{"formula": "KH2SI", "sg": "No. 51", "xc": "PBEsol", "εs": 5.1}
{"formula": "HfV2WO10", "sg": "No. 75", "xc": "HSE06", "calculated electronic band gap [eV]": 2.52}
{"formula": "AgCoZnGa", "sg": "No. 216", "xc": "AM05", "magnetic moment [μ_B/atom]": 0.12}
{"formula": "MgInZr8Ag2", "sg": "No. 139", "case": "on the lattice of MgInZr8Cu2", "xc": "optB88-vdW", "near-Fermi-level density of states (DOS, window half-width ≈ 0.4 eV) [states/eV per atom]": 0.872}
{"formula": "In3SbSe2", "sg": "No. 69", "xc": "HSE06", "near-Fermi-level density of states (DOS, window half-width ≈ 0.4 eV) [states/eV per atom]": 0.279}
{"formula": "Sn3SeS5", "sg": "No. 156", "xc": "SG4", "remark": "doubtful: it includes the strain energy of another functional's geometry", "ΔEf [eV atom⁻¹]": -0.41}
{"formula": "Zr3Si5", "sg": "No. 189", "xc": "r²SCAN", "ΔEf [eV atom⁻¹]": -0.59}
{"formula": "V3W5", "sg": "No. 229", "xc": "WC", "near-Fermi-level density of states (DOS, window half-width ≈ 0.2 eV) [states/eV per atom]": 0.550}
{"formula": "RbBa2O6At", "sg": "R-3", "xc": "r²SCAN", "V/N [A^3/atom]": 18.5}
{"formula": "TaTi2Si3C6", "sg": "No. 156", "xc": "HSE06", "remark": "doubtful: it includes the strain energy of another functional's geometry", "ΔEf [eV atom⁻¹]": -0.13}
{"formula": "Ca2Pb3Bi2O2", "sg": "No. 115", "xc": "LDA (VWN)", "near-Fermi-level density of states (DOS, window half-width ≈ 0.2 eV) [states/eV per atom]": 0.079}
{"formula": "MgZn3S4", "sg": "No. 215", "case": "-1.5% biaxial strain in the (001) plane", "xc": "HSE06", "calculated electronic band gap [eV]": 3.61, "measured": "Zn0.75Mg0.25S (alloy, P63mc): band gap = 3.95 eV (film, 300 K, optical transmission)"}
{"formula": "BaCaCuAl", "sg": "No. 160", "case": "on the lattice of BaCaCuGa", "xc": "r²SCAN", "resistivity–mean free path product in the basal plane [10⁻¹⁶ Ω m²]": 23.09, "ρλ product along [001] [10⁻¹⁶ Ω m²]": 27.06}
{"formula": "CaBiS2Br", "sg": "C2/m", "case": "+3% biaxial strain in the (010) plane", "xc": "r²SCAN", "E_strain [meV/atom]": 8.415, "mean in-plane normal stress in the tension-positive convention [GPa]": 1.503}
{"formula": "Sn3Si", "sg": "No. 115", "xc": "r²SCAN", "V/N [A^3/atom]": 31.1}
{"formula": "potassium chromite (KCrO2)", "sg": "No. 63", "xc": "PBEsol+SOC", "magnetic moment [μ_B/atom]": 0.00}
{"formula": "InGa3N4", "sg": "No. 115", "case": "+2.25% uniaxial strain along [100]", "xc": "LDA", "E_strain [meV/atom]": 4.348, "uniaxial tensile stress (negative in compression) [GPa]": 5.227}
{"formula": "TaMoVCrC2", "sg": "No. 99", "case": "-2% uniaxial strain along [110]", "xc": "LDA+SOC", "near-Fermi-level density of states (DOS, window half-width ≈ 0.2 eV) [states/eV per atom]": 0.564}
{"formula": "Ta3GaC", "sg": "Cmcm", "xc": "PBEsol", "near-Fermi-level density of states (DOS, window half-width ≈ 0.2 eV) [states/eV per atom]": 0.384, "shear modulus (VRH average) [GPa]": 109.0, "modulus of elasticity (Hill average) [GPa]": 282.9, "isotropic Poisson ratio (VRH)": 0.297, "polycrystalline longitudinal sound velocity [km/s]": 5.121, "transverse sound velocity vt of the polycrystalline aggregate [km/s]": 2.750}
{"formula": "lanthanum fluoroselenide (LaSeF)", "sg": "No. 166", "case": "on the lattice of LaSF", "xc": "GW (G0W0 from r2SCAN)", "calculated lowest direct bandgap [eV]": 3.926, "measured": "unstrained LaSeF (P4/nmm): band gap = 2.3 eV (powder, diffuse reflectance)"}
{"formula": "zinc silicon diarsenide (ZnSiAs2)", "sg": "No. 33", "xc": "r²SCAN", "ρ_calc [g/cm^3]": 4.701, "⟨dNN⟩ [Å]": 2.375, "a-axis length [Å]": 6.741, "unit cell dimension b [Å]": 7.886, "unit-cell parameter c [Å]": 6.466, "⟨dNN⟩ (As site, 2-fold coordination) [Å]": 2.363, "measured": "ZnSiAs2 (chalcopyrite, I-42d): density = 4.7 g/cm³"}
{"formula": "Co2PtPd", "sg": "No. 123", "xc": "HSE06", "remark": "doubtful: the cell isn't fully relaxed", "near-Fermi-level density of states (DOS, window half-width ≈ 0.2 eV) [states/eV per atom]": 0.341, "spin polarisation in the vicinity of the Fermi level [%]": -41.02, "maximum local spin moment [μ_B]": 2.494}
{"formula": "Mg4Cu4As3P", "sg": "No. 107", "xc": "LDA", "near-Fermi-level density of states (DOS, window half-width ≈ 0.4 eV) [states/eV per atom]": 0.079}
{"formula": "La6LuScO2", "sg": "No. 225", "case": "+1% biaxial strain in the (001) plane, other dimensions held", "xc": "r²SCAN", "⟨dNN⟩ [Å]": 2.800, "distance from lutetium to the closest atom in its first coordination shell [Å]": 3.657, "longest center-to-vertex distance in the Lu coordination polyhedron [Å]": 3.675}
{"formula": "IrNiCu", "sg": "No. 156", "case": "on the lattice of CoNiCu", "xc": "MACE-MPA-0 (machine-learned potential)", "lowest optical-branch frequency at the BZ center (negative for an imaginary mode) [cm-1]": 114.4}
{"formula": "Sc2CdO4", "sg": "No. 160", "xc": "PBEsol0", "calculated lowest direct bandgap [eV]": 4.367}
{"formula": "PbSi3CGe3", "sg": "Pmm2", "case": "+1.2% biaxial strain in the (100) plane", "xc": "PET-MAD-S 1.6 (machine-learned potential)", "V/N [A^3/atom]": 20.7}
{"formula": "ZrMoS4", "sg": "No. 6", "xc": "MN12-SX", "remark": "doubtful", "calculated lowest direct bandgap [eV]": 0.386}
{"formula": "Al2GaP3", "sg": "No. 146", "xc": "r²SCAN", "V/N [A^3/atom]": 20.5}
{"formula": "Ta2CrRuN2", "sg": "P4mm", "xc": "LDA", "near-Fermi-level density of states (DOS, window half-width ≈ 0.4 eV) [states/eV per atom]": 0.790, "mixing enthalpy with respect to P4/nmm TaCrN and P4/nmm TaRuN [meV/atom]": 10.59}
{"formula": "ScMnPt2", "sg": "No. 139", "case": "on the lattice of TiMnPt2", "xc": "PBEsol", "remark": "without LO-TO splitting", "highest phonon wavenumber at q = 0 (without LO–TO splitting) [cm-1]": 300}
{"formula": "δ′-Ti2N", "sg": "I41/amd", "case": "+2% biaxial strain in the (001) plane, other dimensions held", "xc": "PBEsol", "remark": "without LO-TO splitting", "highest phonon wavenumber at q = 0 (without LO–TO splitting) [cm-1]": 644}